Calculated properties

Calculations on alpha-aluminium oxide in #167 with DFT (r2SCAN) yield a bulk elastic modulus of 256 GPa. Experimentally, Al2O3 (R-3c) has a bulk modulus of 252 GPa (300 K, isothermal, isotropic average from single-crystal moduli).
Calculations on rhombohedral molybdenum(IV) sulfide (+1.2% strain applied along the [11-20] axis) with PBE+D3(BJ) yield a mean transverse normal strain of -0.270 %.
Calculations on LaFeIn2 in Cmmm with DFT-PBEsol yield a formation enthalpy of -0.20 eV atom⁻¹.
Calculations on cubic strontium titanium oxide in #221 (Pm-3m starting model) with MACE-MPA-0 (machine-learned potential) yield a Voigt–Reuss–Hill shear modulus of 108.3 GPa, a Young's modulus E in the Hill approximation of 269.0 GPa, a second-order elastic constant C11 of 313.9 GPa, a second-order elastic constant C12 of 103.9 GPa, a second-order elastic constant C44 of 110.5 GPa and a ν_VRH of 0.242. Measurements on it find a shear modulus of 116.78 GPa (perovskite, cubic, 298 K, Hill average of single-crystal constants, ultrasonic pulse), a Young's modulus of 267 GPa, a C11 of 315.6 GPa (single crystal, 300 K), a C12 of 102.5 GPa (cubic, single crystal), a C44 of 127 GPa (cubic) and a Poisson's ratio of 0.226 (perovskite, cubic, 298 K, Hill average of single-crystal constants, ultrasonic pulse).
With MACE-MPA-0 (machine-learned potential), we obtain for Al2PAs in R3m (+1.5% biaxial strain in the (0001) plane) a ΔE vs. the undeformed cell of 5.403 meV/atom and a mean biaxial stress (tension positive) of 2.593 GPa.
With DFT-PBEsol, we obtain for Sn3GeO8 in Pmmm (-0.5% biaxial strain in the (001) plane) a longest Ge–X distance (X = first-shell neighbor) of 1.981 angstrom and an out-of-plane strain ε⊥ for the (001) orientation of 0.164 %.
Calculations on Cd5S2Se2Te in #119 with PBEsol+D3 yield a bulk elastic modulus of 64 GPa.
Calculations on Bi2Sr2CaCu2O8 in #139 (under 4.5 GPa pressure) with DFT (r2SCAN) yield a calculated bandgap of 0.00 eV.
Calculations on magnesium hafnate in #160 with DFT (r2SCAN) (remark: without LO-TO splitting) yield a top zone-centre optical mode of 703 cm^-1.
Calculations on a sheet of TaWS4 with DFT-PBEsol yield an a-axis lattice constant of 3.231 angstrom, a unit-cell parameter b of 5.612 angstrom, a mean nearest-neighbor separation of 2.414 angstrom, a thickness d from the bottommost to the topmost atom of 3.121 angstrom, a shortest S–neighbor distance in the first coordination shell of 2.408 angstrom and a longest S–X distance (X = first-shell neighbor) of 2.455 angstrom.
With DFT (r2SCAN), we obtain for cadmium diarsenide in #98 (+3% (001) biaxial strain) a ΔE vs. the undeformed cell of 9.215 meV/atom and a mean biaxial stress (tension positive) of 1.928 GPa.
With DFT-PBE, we obtain for CuIn2Al3O8 in #8 (+0.8% (001) biaxial strain) a magnetic moment per atom of 0.01 μB/atom.
Calculations on Mn3Cu3Sn2 in #187 with DFT (r2SCAN) yield a magnetic moment per atom of 1.38 μB/atom.
With PET-OMat-S (machine-learned potential), we obtain for iron(III) phosphate in #181 (remark: not the ground state) a structural energy difference relative to the P3121 form of 12.24 meV/atom.
Calculations on SnMoS4 in P-6m2 with PBE+D3(BJ) (remark: doubtful: the gap is so narrow that the bands may be crossed or inverted) yield a calculated minimum vertical band gap of 1.158 eV.
With DFT (r2SCAN), we obtain for a sheet of NbSSe (+2% biaxial strain in its plane) a lowest ω_opt(Γ) (< 0 if imaginary) of 149.5 cm^-1.